Simulation summary

Task: estimate the HSE result for In2TeSe (Cm).
Answer: calculated bandgap 1.01 eV

Q: What does r²SCAN give for MgV (Pmmn) (nonmagnetic calculation)?
A: The calculated bandgap is 0.00 eV.

Task: estimate the r2SCAN+rVV10 result for ZrZnBi2 (Pmmn).
Answer: calculated bandgap 0.00 eV

Experimentally, YPO4 (I41/amd) has an optical gap of 8.55 eV (powder, 7 K, exciton peak in VUV luminescence excitation spectrum).
Task: estimate the DD-r2SCANH with spin-orbit coupling result for rhabdophane-type yttrium(III) phosphate.
Answer: calculated bandgap 9.38 eV

Task: estimate the HSE result for Y2BO3N (P3m1).
Answer: calculated bandgap 4.59 eV

Task: estimate the r2SCAN+rVV10 result for AuSbTeSe (P3m1).
Answer: calculated bandgap 0.20 eV

Task: estimate the HSE06+D3 result for CrMoF7 (P-1).
Answer: calculated bandgap 2.24 eV

Q: What does r2SCAN+U give for Nd4Cu5O11 (C2/m) (remark: 4f levels left out)?
A: The calculated bandgap is 1.17 eV.

Q: What does DD-r2SCANH give for Si5P6H14 (I213)?
A: The calculated bandgap is 8.17 eV.

Task: estimate the r2SCAN+U result for CaZn3Fe8O16 (C2).
Answer: calculated bandgap 1.66 eV

Task: estimate the r2SCAN+U result for ZnNi2GeO5 (R-3m).
Answer: calculated bandgap 2.54 eV

Task: estimate the r2SCAN+rVV10 result for lead zirconate titanate 50/50 (Pb2ZrTiO6) (P4mm).
Answer: calculated bandgap 2.79 eV

Q: What does HSE give for Te15O32F24 (P1)?
A: The calculated bandgap is 3.11 eV.

Task: estimate the r2SCAN+rVV10 result for NiZrSe5 (I4/mmm).
Answer: calculated bandgap 0.00 eV

Q: What does r²SCAN give for RhNbO4 (P-421m)?
A: The calculated bandgap is 1.45 eV.

Q: What does HSE give for RaTe3 (P4bm)?
A: The calculated bandgap is 1.35 eV.